Simulation summary

Crystal & Symmetry & experimental value & Theory & Atomic volume [Å³ per atom] \\
\hline
monoclinic indium orthoniobate & - & volume 11.96 Å³/atom (diffraction) & PET-MAD-S 1.6 (machine-learned potential) & 12.1 \\
RuTi$_{3}$ & Immm & - & GGA-PBEsol & 15.2 \\